MACE-MPA-0 (machine-learned potential) run on TiPt₄Cu [F-43m] finished: shear modulus (Hill average) = 73.22 GPa, Young's modulus (Hill average) = 196.2 GPa, elastic constant C11 = 268.1 GPa, elastic constant C12 = 172.0 GPa, elastic constant C44 = 97.15 GPa, Poisson's ratio (Hill average) = 0.340
HSE06 hybrid DFT run on MgVO₃ [Cmcm], (100) in-plane biaxial strain of +2.4% finished: lattice constant a = 5.203 Å, lattice constant b = 10.33 Å, lattice constant c = 5.346 Å, density = 2.849 g/cm³, mean distance to the nearest neighbour = 1.841 Å, shortest distance from O to its first shell of neighbours = 1.648 Å
r2SCAN meta-GGA run on Fe3Ge [Pm-3m] finished: volume = 12.3 Å³ per atom [expt.: Fe3Ge (P63/mmc): volume = 12.21 Å³/atom (diffraction)]
r2SCAN meta-GGA run on SrHg₅P₄ [P-3m1] finished: density of states within about 0.2 eV of the Fermi level = 0.235 states/eV per atom
r2SCAN meta-GGA run on Zr5Cu3 [P4/mmm], +1.5% biaxial strain in the (001) plane finished: volume = 19.0 Å³ per atom
DFT (PBEsol) run on Sc2GaF9 [P-3m1], -1.2% uniaxial strain along [0001] (remark: doubtful: two programs disagree under PBEsol) finished: mean electron mass = 4.05 electron masses
AM05 run on CsCl-type RhAl finished: volume = 13.1 Å³ per atom
r2SCAN meta-GGA run on CuSbSe [Pmn2₁] finished: density of states within about 0.2 eV of the Fermi level = 0.330 states/eV per atom
HSE06 hybrid DFT run on CaAl2As2 [R-3m], +1.8% shear strain between [1-100] and [11-20] finished: calculated smallest direct gap = 1.607 eV, energy relative to the unstrained cell = 1.193 meV/atom, shear stress = 0.916 GPa
HSE06 hybrid DFT run on HgCr₂O₄ [I4₁/amd] finished: volume = 11.6 Å³ per atom [expt.: HgCr2O4 (Fd-3m): volume = 11.53 Å³/atom (293 K, diffraction)]
AM05 run on Ti₃Ge [Pm-3n] finished: reflectance at 589 nm = 57.49 %, refractive index at 589 nm = 2.233, extinction coefficient at 589 nm = 3.250, refractive index at 193 nm = 1.861, extinction coefficient at 193 nm = 2.582
r2SCAN+D3(BJ)-ATM run on Ba2GaNbO6 [P4/mmm], -2.4% uniaxial strain along [100] finished: volume = 13.1 Å³ per atom
AM05 run on BaMnOsO₆ [P312], moments aligned in the same direction finished: largest spin moment on one atom = 2.363 μB
r2SCAN meta-GGA run on La₃Ru₂Pb₃ [C2/m] finished: density of states within about 0.2 eV of the Fermi level = 0.542 states/eV per atom, shear modulus (Hill average) = 27.39 GPa, Young's modulus (Hill average) = 72.27 GPa, Poisson's ratio (Hill average) = 0.320, longitudinal speed of sound in a polycrystal = 3.290 km/s, transverse speed of sound in a polycrystal = 1.694 km/s
r2SCAN meta-GGA run on CaLaNi₄Ge₄ [P4/mmm] finished: density of states within about 0.2 eV of the Fermi level = 0.705 states/eV per atom
MACE-MPA-0 (machine-learned potential) run on Y₆TaO₁₂ [R-3] finished: energy of formation = -3.55 eV per atom
DFT (PBEsol) run on VMo₅Sn₂ [P-4m2] finished: volume = 16.0 Å³ per atom
HSE06 hybrid DFT run on Sc₂Bi₂TeSe [P4mm] finished: lowest optical phonon at the zone centre (negative if imaginary) = -67.92 cm⁻¹
SevenNet-l3i5 (machine-learned potential) run on Ti₂WMoCo₈ [P3m1] finished: shear modulus (Hill average) = 75.90 GPa, Young's modulus (Hill average) = 207.2 GPa, elastic constant C11 = 400.4 GPa, elastic constant C12 = 215.6 GPa, elastic constant C13 = 184.8 GPa, elastic constant C33 = 347.6 GPa
DFT (PBEsol) run on ZnSnO₃ [P4/mbm] finished: energy of formation = -1.28 eV per atom
PBEsol+SOC run on ordered Sn₀.₂₅Ge₀.₇₅S [Pmmm] finished: density of states within about 0.2 eV of the Fermi level = 0.040 states/eV per atom
r2SCAN meta-GGA run on Na₂Li₂TiS₂O₂ [C2/m] finished: calculated band gap = 0.38 eV
HSE06 hybrid DFT run on Tb₃ZrP₄ [Cmmm] finished: net moment = 2.25 μB per atom
SevenNet-l3i5 (machine-learned potential) run on SrPdIn [Pnma] finished: energy of formation = -0.66 eV per atom
HSE06 hybrid DFT run on Pb₂MgSn₂Se₅ [R-3m] finished: calculated band gap = 0.30 eV
PBEsol+DMFT run on V₂CO [P6₃/mmc] finished: largest lasting moment of a d shell in the paramagnet = 0.213 μB, largest instantaneous moment of a d shell = 1.767 μB, mass enhancement of the quasiparticles = 1.337
PET-MAD-S 1.6 (machine-learned potential) run on ordered Sn₀.₁Ge₀.₁Si₀.₈ [Imm2] finished: shear modulus (Hill average) = 48.17 GPa, Young's modulus (Hill average) = 120.2 GPa, Poisson's ratio (Hill average) = 0.248, Vickers hardness (empirical estimate) = 7.274 GPa, longitudinal speed of sound in a polycrystal = 6.716 km/s, transverse speed of sound in a polycrystal = 3.888 km/s
AM05 run on FeCo₄Ni₃ [Pmm2] (remark: doubtful: it includes the strain energy of another functional's geometry) finished: energy of formation = 0.01 eV per atom
DFT (PBEsol) run on CoPt₄Ni₃ [I4/mmm], 1.5 GPa finished: change in volume = -0.584 %
r2SCAN meta-GGA run on LuBiO₄ [P2/c] finished: energy of formation = -2.22 eV per atom
DFT (PBEsol) run on ordered Al₀.₂Sc₀.₈N [I4/m] finished: volume = 10.7 Å³ per atom
HSE06 hybrid DFT run on LiCN [Pnma] (remark: doubtful) finished: hole mass (harmonic mean over directions) = 4.485 m_e